DFT results

r2SCAN meta-GGA run on TlPdF5 (P212121), (100) surface finished: surface energy = 0.11 J m⁻²
r²SCAN+rVV10 run on Ge₁₀Se₃ (Im3̄, #204) finished: ΔH_f = -0.08 eV atom⁻¹
r²SCAN, quasi-harmonic to first order run on spinel zinc rhodium oxide finished: r2SCAN-calculated average linear thermal expansivity at T = 300 K = 5.2 ppm/K, mean α_L (r²SCAN, 300–1000 K) = 6.6 ppm/K, mode-averaged Grüneisen parameter at 300 K calculated with the r²SCAN functional = 1.09, thermal pressure coefficient αK_T at 300 K calculated with r²SCAN = 3.03 MPa/K
r2SCAN meta-GGA run on (101̄1)-oriented CaNiAl₄Ge₂ surface (R3̄m, #166), no spin finished: surface energy = 1.23 J m⁻²
Boltzmann equation in PET-MAD, on a structure that the potential relaxed and DFT didn't run on KLi₂Al₃As₂P₂ (I4̄m2, #119), temperature: 300 finished: MLIP-BTE fraction of phonon thermal conductivity arising from intermode tunneling at 300 K = 2.71 %, 4ph share of the total scattering rate of heat-carrying phonons at 300 K (phonon BTE with an ML potential) = 17.8 %, mean free path above which phonons carry half of the heat at 300 K (Boltzmann transport, machine-learned potential) = 24.5 nm, a-axis lattice thermal conductivity at 300 K (BTE, machine-learned potential) = 7.18 W m⁻¹ K⁻¹, κ_L along b at 300 K (BTE, MLIP) = 7.18 W m⁻¹ K⁻¹, lattice thermal conductivity along [001] at 300 K obtained by solving the BTE with MLIP force constants = 1.60 W m⁻¹ K⁻¹
r²SCANh run on magnesium tungstate (C2, #5) finished: calculated band gap E_g = 4.20 eV [observed: MgWO4 (P2/c): band gap 4.95 eV (77 K, excitation threshold of thermally stimulated luminescence)]
r2SCAN meta-GGA run on (102)-oriented HgCdZn₂S₄ surface (I4̄2m, #121) finished: IP = 6.16 eV
r2SCAN meta-GGA run on (110)-oriented MgZnSi₂As₄ surface (I4̄, #82) finished: surface energy = 0.73 J m⁻²
an optimally tuned hybrid (PBE-based) run on sodium tetrachlorobismuthate (P2₁2₁2, #18) finished: tuned fraction of short-range exact exchange = 38.8 %, Wannier spread Ω of the orbital used for tuning = 1.34 Å²
r²SCAN+rVV10 run on (112)-oriented La₂RuCN₂ surface (Immm, #71) finished: surface energy = 0.69 J m⁻²
r²SCAN+rVV10 run on GaSbSe₃ (R3m, #160) finished: shear elastic modulus = 17 GPa, Young's modulus E = 43 GPa
r2SCAN meta-GGA run on Cu₂BeGeS₄ (I4̄, #82) finished: shear elastic modulus = 45 GPa, Young's modulus E = 117 GPa
r²SCAN+rVV10 run on OF2 (Aea2) finished: ΔH_f = -0.02 eV atom⁻¹
r²SCAN+U run on La₂FeMoO₆ (P2₁/c, #14) finished: calculated E_P at the smallest direct gap = 0.06 eV, calculated absorption onset offset E_onset − E_g = 0.22 eV, birefringence at a wavelength of 589 nm = 0.096, refractive index n (λ = 589 nm) = 1.97
r2SCAN meta-GGA run on MgPtAs₆ (R3̄, #148) finished: ΔH_f = -0.03 eV atom⁻¹
r2SCAN meta-GGA run on GeSi₃ (Pna2₁, #33) finished: ΔH_f = 0.02 eV atom⁻¹
RPBE against the same mixture relaxed again run on Cr₂SiO₅ (I4₁/amd, #141), compare: mixture finished: RPBE energy relative to the mixture of competing phases = 19 meV atom⁻¹
r2SCAN meta-GGA run on Sc₂CuN (P4/nmm, #129), spin-orbit: if heavy finished: lowest principal resistivity ρ_min at 300 K (phonon scattering only) = 14.67 uOhm cm, resistivity anisotropy ρ_max/ρ_min = 30.56, ρ_ph(77 K) from Ziman's formula (r2SCAN, with any SOC correction) = 1.85 uOhm cm, relative increase in electron-phonon resistivity with temperature at 300 K in r²SCAN (spin-orbit correction included, if any) = 0.438 % per K, electron Drude lifetime τ_D at T = 300 K from r2SCAN, with spin–orbit correction if any = 19.1 fs, plasma frequency (r2SCAN, with any SOC correction) = 3.44 eV
r2SCAN meta-GGA run on SrGeN₂ (P2₁/c, #14) finished: ρ = 5.14 g cm⁻³, energy above the convex hull of competing phases = 30 meV atom⁻¹, cohesive energy = 4.52 eV atom⁻¹
HSE06 hybrid DFT run on BeGa2O4 (P21/m) finished: calculated band gap E_g = 4.68 eV
r²SCANh run on In₁₆O₁₇ (Cm, #8) finished: ρ = 5.95 g cm⁻³, energy above the convex hull of competing phases = 45 meV atom⁻¹
r2SCAN meta-GGA run on La4B6O15 (C2/c) finished: total magnetic moment per atom = 0.00 Bohr magnetons per atom
r2SCAN meta-GGA run on Ca₃InO (Pm3̄m, #221) finished: ρ = 3.63 g cm⁻³, energy above the convex hull of competing phases = -2 meV atom⁻¹, cohesive energy = 3.87 eV atom⁻¹, DOS at E_F = 0.62 per eV per atom
r2SCAN meta-GGA run on Au₄Cd₃Zn (P4/mmm, #123) finished: root-mean-square band velocity at E_F = 14.23 10⁵ m/s, a-axis plasma frequency = 8.65 eV, b-axis plasma frequency = 8.65 eV, plasma frequency along the c axis = 7.72 eV
DFT (PBEsol) run on K₅Li₂Te₂ (P4/nmm, #129), compare: mixture finished: GGA-PBEsol atomic volume = 42.82 Å^3/atom, E_f (PBEsol) = -0.702 eV atom⁻¹
r2SCAN meta-GGA run on MgGa₄Se₇ (Imm2, #44) finished: total magnetic moment per atom = 0.00 Bohr magnetons per atom
r2SCAN meta-GGA run on (131)-oriented Sc₅Ta₂B₁₃ surface (Cmcm, #63) finished: vacuum work function = 3.82 eV
r2SCAN meta-GGA run on BONH₂ (P2₁/c, #14) finished: volume = 9.3 Å^3/atom
r2SCAN meta-GGA run on MgAu₂Ga (P6₃/mmc, #194) finished: total magnetic moment per atom = 0.00 Bohr magnetons per atom
r²SCANh run on sulvanite Cu₃VS₄ (P4̄3m, #215) finished: ΔH_f = -0.75 eV atom⁻¹
Boltzmann equation in PET-MAD, on a structure that the potential relaxed and DFT didn't run on sulvanite-type copper tantalum telluride, temperature: 300 finished: average κ_L at 300 K (MLIP, BTE) = 5.83 W m⁻¹ K⁻¹, MLIP-BTE lattice thermal conductivity κ_L in the best-conducting direction at 300 K = 5.83 W m⁻¹ K⁻¹, lowest principal lattice thermal conductivity (LTC) at 300 K from a phonon BTE calculation with a machine learning potential (MLP) = 5.83 W m⁻¹ K⁻¹, anisotropy factor κ_lat(max)/κ_lat(min) at T = 300 K from the BTE with MLIP force constants = 1.00, average lattice thermal conductivity without isotope scattering at 300 K from the Boltzmann transport equation with a machine-learned interatomic potential = 5.91 W m⁻¹ K⁻¹, mean frequency-normalised phonon linewidth at 300 K from MLIP-based Boltzmann transport = 1.30 %
Meep, on r²SCAN run on CsBa2Pd2Si15 (F-43m) finished: extinction ratio of the wire-grid polariser at a wavelength of 365 nm = 48.9 dB, wire grid polarizer transmission (365 nm) = 60 %